Compound, Symmetry, Theory, Remark, Result, observed
monoclinic GeVO4, "Cc, #9", r²SCAN+U, the magnetic order is undecided, largest atomic magnetic moment 0.83 Bohr magnetons; magnetization 0.21 T, -
monoclinic Li5Co3O8, "P2/m, #10", r²SCAN+U, -, cell volume per atom 7.9 A^3/atom, -
tetragonal LiMnTe2, "I-42d, #122", PBE, -, calculated VBM–CBM gap 0.00 eV, -
triclinic MgCd3B4O10, "P1, #1", r²SCANh, -, magnetic moment 0.00 μ_B/atom, -
tetragonal LiCaFeF6, "P4_2/m, #84", r2SCAN, the magnetic order is undecided, largest atomic magnetic moment 4.02 Bohr magnetons; magnetization 0.49 T; energetic preference for ferromagnetism over the lowest-lying alternative ordering 0.0 meV per magnetic atom, -
MnScO3, P21/c, PBE, -, cell volume per atom 10.8 A^3/atom, -
tetragonal Tl2AlCrF6, "I4/mmm, #139", r²SCANh, -, cell volume per atom 15.4 A^3/atom, -
orthorhombic MnBrCl2, "Immm, #71", r²SCAN+U, -, largest atomic magnetic moment 4.07 Bohr magnetons; magnetization 0.00 T; Fermi-level spin polarization magnitude 0.0 %; energetic preference for ferromagnetism over the lowest-lying alternative ordering -37 meV per magnetic atom, -
tetragonal uranium oxytelluride (UOTe), "P4/nmm, #129", r2SCAN, -, cell volume per atom 20.7 A^3/atom, volume = 20.12 Å³/atom (diffraction)
Li5Ni2H13, P4/mmm, r2SCAN, -, cell volume per atom 8.1 A^3/atom, -
rhombohedral Y2ZnTlBi, "R3m, #160", r2SCAN, -, D_calc 8.11 g/cc; cohesive energy E_c 3.44 eV/atom; density of states at the Fermi energy 0.472 per eV per atom, -
chalcopyrite zinc silicon phosphide, -, HSEsol, -, calculated E_g^dir 1.87 eV; D_calc 3.46 g/cc; decomposition energy (negative if stable) -151 meV/atom, "smallest direct gap = 2.96 eV (298 K), density = 3.39 g/cm³ (X-ray)"
tetragonal Mg2Rh5H13, "P4/mmm, #123", r2SCAN, -, magnetic moment 0.00 μ_B/atom, -
tetragonal Cs5Rb2Ni2F11, "I4mm, #107", r²SCAN+U, -, cell volume per atom 20.1 A^3/atom, -
trigonal Mg2In2S5, "P-3m1, #164", HSE06, -, calculated VBM–CBM gap 2.16 eV, -
orthorhombic BaGeSb, "Cmcm, #63", r²SCAN+rVV10, -, D_calc 5.71 g/cc; decomposition energy (negative if stable) 161 meV/atom; cohesive energy E_c 3.68 eV/atom; density of states at the Fermi energy 0.68 per eV per atom, -